[r²SCAN+rVV10] CsGaAl2I8 (cesium gallium aluminum iodide) in R-3: cesium electric field gradient (V_zz) = -0.90 ×10²¹ V/m², EFG asymmetry parameter η at the Cs site = 0.00, absolute value of the nuclear quadrupole coupling constant of cesium = 0.075 MHz, highest ν_NQR(Cs) = 0.016 MHz, gallium electric field gradient (V_zz) = -0.181 ×10²¹ V/m², EFG asymmetry parameter η at the Ga site = 0.00
[DFT-r2SCAN] intermetallic LaNi2Ag3 in P6/mmm: ε_1 at 633 nm = -8.8, imaginary part of the dielectric function at 633 nm = 18
[DFT-r2SCAN] Ca5Ga2As6 (calcium gallium arsenide) in Pbam: hole effective mass along the c axis = 0.20 m_e, hole effective mass along [010] = 1.2 m_e, a-axis hole effective mass = 14 m_e
[DFT-r2SCAN] MnNi2AuN (manganese nickel gold nitride) in P4/mmm: interband imaginary permittivity ε″ at 0.5 eV = 39, interband imaginary permittivity ε″ at 0.75 eV = 30, interband imaginary permittivity ε″ at 1 eV = 28, interband imaginary permittivity ε″ at 1.25 eV = 24, interband imaginary permittivity ε″ at 1.5 eV = 22, interband imaginary permittivity ε″ at 2 eV = 18
[DFT-HSE06] intermetallic Fe3Ni3Ga2 in Pmmm: calculated band gap = 0.0 eV
[DFT-r2SCAN] Cu2HgGeSeS3 in Cm: elastic constant C46 = -0.3 GPa
[DFT-r2SCAN] ZrRuB4 (zirconium ruthenium boride) in Cmmm: zirconium electric field gradient (V_zz) = 1.91 ×10²¹ V/m², EFG asymmetry parameter η at the Zr site = 0.39, absolute value of the nuclear quadrupole coupling constant of zirconium = 8.12 MHz, highest ν_NQR(Zr) = 2.37 MHz, ruthenium electric field gradient (V_zz) = 0.70 ×10²¹ V/m², EFG asymmetry parameter η at the Ru site = 0.12
[DFT-r2SCAN] Bi2CuScS5 (bismuth copper scandium sulfide) in Cmc21: elastic constant C44 = 26.6 GPa, elastic constant C55 = 24.8 GPa, elastic constant C66 = 15.3 GPa
[DFT-r2SCAN] CuFeS2 in I-42d: band gap pressure coefficient = -10.9 meV/GPa, calculated volumetric deformation potential of the energy gap = 0.91 eV, calculated slope of the minimum direct gap vs. ln(V/V_0) = 0.70 eV, logarithmic derivative of the magnetic moment with respect to volume = 0.37, incompressibility K = 83.6 GPa; vs experiment: bulk modulus 77 GPa (chalcopyrite, tetragonal, 300 K, high-pressure powder neutron diffraction)
[DFT-r2SCAN] intermetallic Ca3Au2In in P4/mmm: ε_1 at 633 nm = -6.8, imaginary part of the dielectric function at 633 nm = 5.0
[r²SCAN+rVV10] C28H8F10S4 in P-1: hole effective mass at 6 degrees from the crystallographic c direction = 0.33 m_e, hole effective mass m_h* at 13° from [010] = 5.9 m_e, hole effective mass m_h* at 10° from the (100) normal = 9.2 m_e
[DFT-r2SCAN] BaGa2Ge2 (barium gallium germanide) in P-3m1: ε_1 at 633 nm = 11, imaginary part of the dielectric function at 633 nm = 13